Calculated properties

monoclinic ordered GeSe0.75Te0.25 (#6), -1% equibiaxial strain in (001) by vdW-DF-cx => calculated band gap 0.28 eV
orthorhombic Sn2BiTaO6 (#25) by rev-vdW-DF2 => calculated band gap 1.59 eV
rutile SnO2 (#136), +1% equibiaxial strain in (001) by HSE06@PBE => calculated band gap 2.25 eV [lab value: unstrained SnO2 (P42/mnm): band gap 3.47 eV (298 K)]
perovskite-type RbNbO3 (Amm2), -4.5% biaxial strain in the (001) plane, other dimensions held by PBEsol => static permittivity 25.7 [lab value: unstrained RbNbO3 (Amm2): static permittivity 76 (powder, 200 K, dielectric measurement)]
orthorhombic CoAuIn2 (#65), +3% equibiaxial strain in (100) by PBEsol => largest spin moment on one atom 1.373 μB
orthorhombic V2RhCoGe2 (#31) by PBE => energy of formation -0.28 eV per atom
hcp Y, under uniaxial strain of -0.75% in the [11-20] direction by MEAM (force field) (remark: without LO-TO splitting) => top optical phonon 139 cm⁻¹
orthorhombic Ta2O5 (#25), +1.2% equibiaxial strain in (001) by PBE0@PBE => calculated smallest direct gap 5.021 eV [lab value: unstrained Ta2O5 (Amm2): band gap 4.0 eV (powder, diffuse reflectance)]
orthorhombic Ba2ZrTiO6 (#38), +1% equibiaxial strain in (100) by PET-MAD-S 1.6+D3(BJ) (machine-learned potential) => energy relative to the unstrained cell 1.993 meV/atom, mean in-plane stress, positive in tension 2.251 GPa
monoclinic RuNiGe2 (#11) by PBEsol => shortest distance from Ni to its first shell of neighbours 2.369 Å, longest distance from Ni to its first shell of neighbours 2.568 Å
wurtzite InSb (#186) by PET-OMAD-S+D3(BJ) (machine-learned potential) => elastic constant C44 15.71 GPa, Poisson's ratio (Hill average) 0.312, Vickers hardness (empirical estimate) 2.730 GPa, longitudinal speed of sound in a polycrystal 3.352 km/s, transverse speed of sound in a polycrystal 1.752 km/s, elastic Debye temperature 181.3 K [lab value: InSb (F-43m): Poisson's ratio 0.298 (isotropic average of measured elastic constants), Knoop hardness 2.2 GPa, longitudinal speed of sound 3.59 km/s (293 K), transverse speed of sound 1.91 km/s (293 K), Debye temperature 203 K (referred to 0 K)]
Cd2AsI, 2D form by PBE+D3(BJ) => electron affinity 3.91 eV
Ba2Hf7Se16 (R-3) by PBEsol => volume 25.4 Å³ per atom
tetragonal CuO (#131), +3% equibiaxial strain in (001) by PBE (remark: doubtful) => mean in-plane stress, positive in tension 5.269 GPa
MnZn4 (Im-3m) by PBEsol (remark: not the ground state; doubtful) => density of states within about 0.4 eV of the Fermi level 0.753 states/eV per atom
cubic Hg3Sb2P4 (#215) by r2SCAN (remark: doubtful) => density of states within about 0.2 eV of the Fermi level 0.138 states/eV per atom